GW (G0W0@PBE) predicts that B1 strontium telluride (biaxially strained by +1.2% in the (111) plane) has a calculated minimum direct energy gap of 3.640 eV. Experimentally, unstrained SrTe (Fm-3m) has a smallest direct gap of 3.6 eV (optical spectroscopy).

GW (G0W0@PBE) predicts that SiC (silicon carbide) (P3m1) (biaxially strained by +1.5% in the (0001) plane) has a calculated minimum direct energy gap of 3.232 eV. In experiments on unstrained SiC (3C, F-43m), the smallest direct gap is 6.0 eV (298 K).

HSE03 predicts that NbFeAs (F4̄3m) has a calculated minimum direct energy gap of 2.099 eV.

HSE gives half-Heusler hafnium nickel tin ((001)-plane biaxial strain: +3.6%, cell clamped out of plane) a calculated minimum direct energy gap of 1.319 eV.

GW (G0W0@PBE) predicts that BeZnSe₂ (P3m1) has a calculated minimum direct energy gap of 3.539 eV.

LAK gives MgZnO₂ (R3m) a calculated minimum direct energy gap of 2.373 eV. Measurements on MgZnO2 (alloy, P63mc) find a band gap of 4.5 eV (film).

HSE06@PBE predicts that KLuS₂ (potassium lutetium sulfide) (R3̄m) has a calculated minimum direct energy gap of 4.256 eV.

HSE06@PBE predicts that w-BN (P63mc) (-3.6% biaxial strain in the (10-10) plane, other dimensions held) has a calculated minimum direct energy gap of 9.590 eV. Measurements on BN (hexagonal (h-BN), P63/mmc) find a smallest direct gap of 6.4 eV (film, 300 K, photocurrent spectroscopy).

HSE06@PBE gives berndtite (tin disulfide) (P3̄m1) (biaxially strained by -0.8% in the (0001) plane) a calculated minimum direct energy gap of 2.701 eV. Measurements on unstrained SnS2 (CdI2 type, P-3m1) find a smallest direct gap of 2.88 eV (single crystal, forbidden direct transitions, optical absorption).

HSE predicts that CuAu-ordered Ga2PAs (P-4m2) (-3% biaxial strain in the (001) plane, other dimensions held) has a calculated minimum direct energy gap of 2.092 eV. Experimentally, GaP0.5As0.5 (alloy, F-43m) has a smallest direct gap of 2.04 eV (polycrystal, 1e+17 carriers per cm³, 300 K, electroreflectance).

GGA-PBE gives zinc-blende ZnSe (biaxially strained by +2.4% in the (001) plane) a calculated minimum direct energy gap of 0.960 eV. Measurements on unstrained ZnSe (zincblende, F-43m) find a band gap of 2.82 eV (direct).

GGA-PBE gives Al₂AsSb (P4̄m2) (biaxially strained by +1% in the (001) plane) a calculated minimum direct energy gap of 0.727 eV.

GGA-PBEsol predicts that B1 magnesium oxide (+6.75% shear deformation between [001] and [110]) has a calculated minimum direct energy gap of 4.336 eV. Experiment gives unstrained MgO (cubic, Fm-3m) a band gap of 7.5 eV.

GGA-PBE gives Li₂CN₂ (lithium cyanamide) (I4/mmm) (+2% strain along the [001] axis, no transverse cell relaxation) a calculated minimum direct energy gap of 3.745 eV.

GGA-PBEsol gives MgZn₂SSe₂ (I4̄m2) a calculated minimum direct energy gap of 1.828 eV.

LAK predicts that cubic perovskite potassium tantalate (external pressure of 15 GPa) has a calculated minimum direct energy gap of 3.651 eV. As measured, KTaO3 (Pm-3m) at ambient pressure has a smallest direct gap of 4.35 eV (single crystal, spectroscopic ellipsometry).